Sc2TiO5 (space group #36)
functional: hybrid DFT (HSE06)
phonon thermal conductivity along a at 300 K from the BTE with HSE06 force constants: 9.91 W m⁻¹ K⁻¹
κL along b at 300 K (BTE, HSE06): 7.99 W m⁻¹ K⁻¹
lattice thermal conductivity along the c axis at 300 K (BTE, HSE06): 9.61 W m⁻¹ K⁻¹
mean free path above which phonons carry half of the heat at 300 K (Boltzmann transport, HSE06): 49.9 nm
average isotopically pure lattice thermal conductivity at 300 K (BTE, HSE06): 9.18 W m⁻¹ K⁻¹
Γ_4ph/Γ_total of heat-carrying modes (300 K, BTE, HSE06): 7.1 %

La2ZnO4 (space group #62)
functional: hybrid DFT (HSE06)
phonon thermal conductivity along a at 300 K from the BTE with HSE06 force constants: 3.58 W m⁻¹ K⁻¹
κL along b at 300 K (BTE, HSE06): 4.33 W m⁻¹ K⁻¹
lattice thermal conductivity along the c axis at 300 K (BTE, HSE06): 2.62 W m⁻¹ K⁻¹
mean free path above which phonons carry half of the heat at 300 K (Boltzmann transport, HSE06): 51.3 nm
average isotopically pure lattice thermal conductivity at 300 K (BTE, HSE06): 3.52 W m⁻¹ K⁻¹
Γ_4ph/Γ_total of heat-carrying modes (300 K, BTE, HSE06): 7.0 %

wurtzite-derived Mg2SbN3
functional: hybrid DFT (HSE06)
phonon thermal conductivity along a at 300 K from the BTE with HSE06 force constants: 38.09 W m⁻¹ K⁻¹
κL along b at 300 K (BTE, HSE06): 38.91 W m⁻¹ K⁻¹
lattice thermal conductivity along the c axis at 300 K (BTE, HSE06): 48.24 W m⁻¹ K⁻¹
mean free path above which phonons carry half of the heat at 300 K (Boltzmann transport, HSE06): 296.6 nm
average isotopically pure lattice thermal conductivity at 300 K (BTE, HSE06): 43.22 W m⁻¹ K⁻¹
Γ_4ph/Γ_total of heat-carrying modes (300 K, BTE, HSE06): 2.2 %

CaThV2O8 (space group #119)
functional: hybrid DFT (HSE06)
phonon thermal conductivity along a at 300 K from the BTE with HSE06 force constants: 5.45 W m⁻¹ K⁻¹
κL along b at 300 K (BTE, HSE06): 5.45 W m⁻¹ K⁻¹
lattice thermal conductivity along the c axis at 300 K (BTE, HSE06): 6.97 W m⁻¹ K⁻¹
mean free path above which phonons carry half of the heat at 300 K (Boltzmann transport, HSE06): 33.1 nm
average isotopically pure lattice thermal conductivity at 300 K (BTE, HSE06): 5.97 W m⁻¹ K⁻¹
Γ_4ph/Γ_total of heat-carrying modes (300 K, BTE, HSE06): 6.7 %

MgBeSe2 (space group #122)
functional: hybrid DFT (HSE06)
phonon thermal conductivity along a at 300 K from the BTE with HSE06 force constants: 20.04 W m⁻¹ K⁻¹
κL along b at 300 K (BTE, HSE06): 20.04 W m⁻¹ K⁻¹
lattice thermal conductivity along the c axis at 300 K (BTE, HSE06): 17.34 W m⁻¹ K⁻¹
mean free path above which phonons carry half of the heat at 300 K (Boltzmann transport, HSE06): 123.6 nm
average isotopically pure lattice thermal conductivity at 300 K (BTE, HSE06): 21.08 W m⁻¹ K⁻¹
Γ_4ph/Γ_total of heat-carrying modes (300 K, BTE, HSE06): 7.4 %

HfSe5 (space group #63)
functional: HSE06+D3
remark: without scattering by electrons, k-mesh untested
phonon thermal conductivity along a at 300 K from the BTE with HSE06 force constants: 6.62 W m⁻¹ K⁻¹
κL along b at 300 K (BTE, HSE06): 0.97 W m⁻¹ K⁻¹
lattice thermal conductivity along the c axis at 300 K (BTE, HSE06): 2.71 W m⁻¹ K⁻¹
κL along the highest-κL direction (BTE, HSE06, 300 K): 6.62 W m⁻¹ K⁻¹
average isotopically pure lattice thermal conductivity at 300 K (BTE, HSE06): 3.50 W m⁻¹ K⁻¹

CaRh2O4 (space group Pnma)
functional: hybrid DFT (HSE06)
phonon thermal conductivity along a at 300 K from the BTE with HSE06 force constants: 10.35 W m⁻¹ K⁻¹
κL along b at 300 K (BTE, HSE06): 40.61 W m⁻¹ K⁻¹
lattice thermal conductivity along the c axis at 300 K (BTE, HSE06): 13.83 W m⁻¹ K⁻¹
mean free path above which phonons carry half of the heat at 300 K (Boltzmann transport, HSE06): 48.6 nm
average isotopically pure lattice thermal conductivity at 300 K (BTE, HSE06): 21.88 W m⁻¹ K⁻¹
Γ_4ph/Γ_total of heat-carrying modes (300 K, BTE, HSE06): 10.0 %

Mg2InAsN4 (space group #31)
functional: hybrid DFT (HSE06)
phonon thermal conductivity along a at 300 K from the BTE with HSE06 force constants: 42.45 W m⁻¹ K⁻¹
κL along b at 300 K (BTE, HSE06): 32.43 W m⁻¹ K⁻¹
lattice thermal conductivity along the c axis at 300 K (BTE, HSE06): 43.44 W m⁻¹ K⁻¹
mean free path above which phonons carry half of the heat at 300 K (Boltzmann transport, HSE06): 462.5 nm
average isotopically pure lattice thermal conductivity at 300 K (BTE, HSE06): 40.01 W m⁻¹ K⁻¹
Γ_4ph/Γ_total of heat-carrying modes (300 K, BTE, HSE06): 2.3 %

wurtzite BP
functional: hybrid DFT (HSE06)
phonon thermal conductivity along a at 300 K from the BTE with HSE06 force constants: 504.44 W m⁻¹ K⁻¹
κL along b at 300 K (BTE, HSE06): 504.44 W m⁻¹ K⁻¹
lattice thermal conductivity along the c axis at 300 K (BTE, HSE06): 408.07 W m⁻¹ K⁻¹
mean free path above which phonons carry half of the heat at 300 K (Boltzmann transport, HSE06): 721.9 nm
average isotopically pure lattice thermal conductivity at 300 K (BTE, HSE06): 519.77 W m⁻¹ K⁻¹
Γ_4ph/Γ_total of heat-carrying modes (300 K, BTE, HSE06): 2.0 %
lab value: BP (F-43m): thermal conductivity 350 W/(m K) (300 K); BP (cubic, F-43m): thermal conductivity 500 W/(m K) (298 K)

SrPdTeO6 (space group #149)
functional: hybrid DFT (HSE06)
phonon thermal conductivity along a at 300 K from the BTE with HSE06 force constants: 14.45 W m⁻¹ K⁻¹
κL along b at 300 K (BTE, HSE06): 14.45 W m⁻¹ K⁻¹
lattice thermal conductivity along the c axis at 300 K (BTE, HSE06): 4.84 W m⁻¹ K⁻¹
mean free path above which phonons carry half of the heat at 300 K (Boltzmann transport, HSE06): 36.0 nm
average isotopically pure lattice thermal conductivity at 300 K (BTE, HSE06): 11.48 W m⁻¹ K⁻¹
Γ_4ph/Γ_total of heat-carrying modes (300 K, BTE, HSE06): 5.8 %

RaCu2O2 (space group #141)
functional: hybrid DFT (HSE06)
phonon thermal conductivity along a at 300 K from the BTE with HSE06 force constants: 3.55 W m⁻¹ K⁻¹
κL along b at 300 K (BTE, HSE06): 3.55 W m⁻¹ K⁻¹
lattice thermal conductivity along the c axis at 300 K (BTE, HSE06): 1.96 W m⁻¹ K⁻¹
mean free path above which phonons carry half of the heat at 300 K (Boltzmann transport, HSE06): 12.4 nm
average isotopically pure lattice thermal conductivity at 300 K (BTE, HSE06): 3.05 W m⁻¹ K⁻¹
Γ_4ph/Γ_total of heat-carrying modes (300 K, BTE, HSE06): 16.2 %

CuCo4GaSe8 (space group #216)
functional: hybrid DFT (HSE06)
phonon thermal conductivity along a at 300 K from the BTE with HSE06 force constants: 13.77 W m⁻¹ K⁻¹
κL along b at 300 K (BTE, HSE06): 13.77 W m⁻¹ K⁻¹
lattice thermal conductivity along the c axis at 300 K (BTE, HSE06): 13.77 W m⁻¹ K⁻¹
mean free path above which phonons carry half of the heat at 300 K (Boltzmann transport, HSE06): 154.5 nm
average isotopically pure lattice thermal conductivity at 300 K (BTE, HSE06): 14.03 W m⁻¹ K⁻¹
Γ_4ph/Γ_total of heat-carrying modes (300 K, BTE, HSE06): 4.2 %

VSO4 (space group #63)
functional: hybrid DFT (HSE06)
remark: without scattering by spins
phonon thermal conductivity along a at 300 K from the BTE with HSE06 force constants: 15.46 W m⁻¹ K⁻¹
κL along b at 300 K (BTE, HSE06): 10.99 W m⁻¹ K⁻¹
lattice thermal conductivity along the c axis at 300 K (BTE, HSE06): 11.16 W m⁻¹ K⁻¹
average isotopically pure lattice thermal conductivity at 300 K (BTE, HSE06): 12.59 W m⁻¹ K⁻¹
κL along the highest-κL direction (BTE, HSE06, 300 K): 15.46 W m⁻¹ K⁻¹

KYO2 (space group R-3m)
functional: hybrid DFT (HSE06)
phonon thermal conductivity along a at 300 K from the BTE with HSE06 force constants: 10.78 W m⁻¹ K⁻¹
κL along b at 300 K (BTE, HSE06): 10.78 W m⁻¹ K⁻¹
lattice thermal conductivity along the c axis at 300 K (BTE, HSE06): 4.42 W m⁻¹ K⁻¹
mean free path above which phonons carry half of the heat at 300 K (Boltzmann transport, HSE06): 17.1 nm
average isotopically pure lattice thermal conductivity at 300 K (BTE, HSE06): 8.71 W m⁻¹ K⁻¹
Γ_4ph/Γ_total of heat-carrying modes (300 K, BTE, HSE06): 9.0 %

tetragonal LaVO4 (space group I41/amd)
functional: hybrid DFT (HSE06)
phonon thermal conductivity along a at 300 K from the BTE with HSE06 force constants: 6.65 W m⁻¹ K⁻¹
κL along b at 300 K (BTE, HSE06): 6.65 W m⁻¹ K⁻¹
lattice thermal conductivity along the c axis at 300 K (BTE, HSE06): 10.04 W m⁻¹ K⁻¹
mean free path above which phonons carry half of the heat at 300 K (Boltzmann transport, HSE06): 37.0 nm
average isotopically pure lattice thermal conductivity at 300 K (BTE, HSE06): 7.79 W m⁻¹ K⁻¹
Γ_4ph/Γ_total of heat-carrying modes (300 K, BTE, HSE06): 7.5 %

defect chalcopyrite MnGa2S4
functional: hybrid DFT (HSE06)
remark: without scattering by spins
phonon thermal conductivity along a at 300 K from the BTE with HSE06 force constants: 10.26 W m⁻¹ K⁻¹
κL along b at 300 K (BTE, HSE06): 10.26 W m⁻¹ K⁻¹
lattice thermal conductivity along the c axis at 300 K (BTE, HSE06): 14.75 W m⁻¹ K⁻¹
average isotopically pure lattice thermal conductivity at 300 K (BTE, HSE06): 11.89 W m⁻¹ K⁻¹
κL along the highest-κL direction (BTE, HSE06, 300 K): 14.75 W m⁻¹ K⁻¹

YGaN2 (space group #26)
functional: hybrid DFT (HSE06)
phonon thermal conductivity along a at 300 K from the BTE with HSE06 force constants: 20.90 W m⁻¹ K⁻¹
κL along b at 300 K (BTE, HSE06): 12.51 W m⁻¹ K⁻¹
lattice thermal conductivity along the c axis at 300 K (BTE, HSE06): 20.87 W m⁻¹ K⁻¹
mean free path above which phonons carry half of the heat at 300 K (Boltzmann transport, HSE06): 49.0 nm
average isotopically pure lattice thermal conductivity at 300 K (BTE, HSE06): 18.25 W m⁻¹ K⁻¹
Γ_4ph/Γ_total of heat-carrying modes (300 K, BTE, HSE06): 7.2 %

langasite-type Sr3Al3NbSi2O14
functional: hybrid DFT (HSE06)
phonon thermal conductivity along a at 300 K from the BTE with HSE06 force constants: 2.16 W m⁻¹ K⁻¹
κL along b at 300 K (BTE, HSE06): 2.16 W m⁻¹ K⁻¹
lattice thermal conductivity along the c axis at 300 K (BTE, HSE06): 3.14 W m⁻¹ K⁻¹
mean free path above which phonons carry half of the heat at 300 K (Boltzmann transport, HSE06): 14.9 nm
average isotopically pure lattice thermal conductivity at 300 K (BTE, HSE06): 2.51 W m⁻¹ K⁻¹
Γ_4ph/Γ_total of heat-carrying modes (300 K, BTE, HSE06): 14.7 %

AgCd2AlS4 (space group I-42m)
functional: hybrid DFT (HSE06)
phonon thermal conductivity along a at 300 K from the BTE with HSE06 force constants: 2.89 W m⁻¹ K⁻¹
κL along b at 300 K (BTE, HSE06): 2.89 W m⁻¹ K⁻¹
lattice thermal conductivity along the c axis at 300 K (BTE, HSE06): 2.77 W m⁻¹ K⁻¹
mean free path above which phonons carry half of the heat at 300 K (Boltzmann transport, HSE06): 117.9 nm
average isotopically pure lattice thermal conductivity at 300 K (BTE, HSE06): 2.87 W m⁻¹ K⁻¹
Γ_4ph/Γ_total of heat-carrying modes (300 K, BTE, HSE06): 25.0 %

Rh2UO6 (space group #136)
functional: hybrid DFT (HSE06)
phonon thermal conductivity along a at 300 K from the BTE with HSE06 force constants: 28.89 W m⁻¹ K⁻¹
κL along b at 300 K (BTE, HSE06): 28.89 W m⁻¹ K⁻¹
lattice thermal conductivity along the c axis at 300 K (BTE, HSE06): 34.32 W m⁻¹ K⁻¹
mean free path above which phonons carry half of the heat at 300 K (Boltzmann transport, HSE06): 105.0 nm
average isotopically pure lattice thermal conductivity at 300 K (BTE, HSE06): 30.81 W m⁻¹ K⁻¹
Γ_4ph/Γ_total of heat-carrying modes (300 K, BTE, HSE06): 2.2 %

fergusonite LuNbO4 (space group C2/c)
functional: hybrid DFT (HSE06)
phonon thermal conductivity along a at 300 K from the BTE with HSE06 force constants: 4.94 W m⁻¹ K⁻¹
κL along b at 300 K (BTE, HSE06): 3.65 W m⁻¹ K⁻¹
lattice thermal conductivity along the c axis at 300 K (BTE, HSE06): 4.94 W m⁻¹ K⁻¹
mean free path above which phonons carry half of the heat at 300 K (Boltzmann transport, HSE06): 17.9 nm
average isotopically pure lattice thermal conductivity at 300 K (BTE, HSE06): 4.53 W m⁻¹ K⁻¹
Γ_4ph/Γ_total of heat-carrying modes (300 K, BTE, HSE06): 7.7 %

antifluorite Mg2Ge
functional: hybrid DFT (HSE06)
phonon thermal conductivity along a at 300 K from the BTE with HSE06 force constants: 9.50 W m⁻¹ K⁻¹
κL along b at 300 K (BTE, HSE06): 9.50 W m⁻¹ K⁻¹
lattice thermal conductivity along the c axis at 300 K (BTE, HSE06): 9.50 W m⁻¹ K⁻¹
mean free path above which phonons carry half of the heat at 300 K (Boltzmann transport, HSE06): 14.4 nm
average isotopically pure lattice thermal conductivity at 300 K (BTE, HSE06): 10.09 W m⁻¹ K⁻¹
Γ_4ph/Γ_total of heat-carrying modes (300 K, BTE, HSE06): 7.4 %
lab value: thermal conductivity 6.6 W/(m K) (antifluorite, lattice part)

In4AsP3 (space group #38)
functional: hybrid DFT (HSE06)
phonon thermal conductivity along a at 300 K from the BTE with HSE06 force constants: 43.62 W m⁻¹ K⁻¹
κL along b at 300 K (BTE, HSE06): 37.78 W m⁻¹ K⁻¹
lattice thermal conductivity along the c axis at 300 K (BTE, HSE06): 39.89 W m⁻¹ K⁻¹
mean free path above which phonons carry half of the heat at 300 K (Boltzmann transport, HSE06): 746.0 nm
average isotopically pure lattice thermal conductivity at 300 K (BTE, HSE06): 40.58 W m⁻¹ K⁻¹
Γ_4ph/Γ_total of heat-carrying modes (300 K, BTE, HSE06): 25.6 %

Cu2Mg(PO4)2 (space group #1)
functional: hybrid DFT (HSE06)
remark: without scattering by spins
phonon thermal conductivity along a at 300 K from the BTE with HSE06 force constants: 7.80 W m⁻¹ K⁻¹
κL along b at 300 K (BTE, HSE06): 5.49 W m⁻¹ K⁻¹
lattice thermal conductivity along the c axis at 300 K (BTE, HSE06): 6.45 W m⁻¹ K⁻¹
average isotopically pure lattice thermal conductivity at 300 K (BTE, HSE06): 6.59 W m⁻¹ K⁻¹
κL along the highest-κL direction (BTE, HSE06, 300 K): 8.48 W m⁻¹ K⁻¹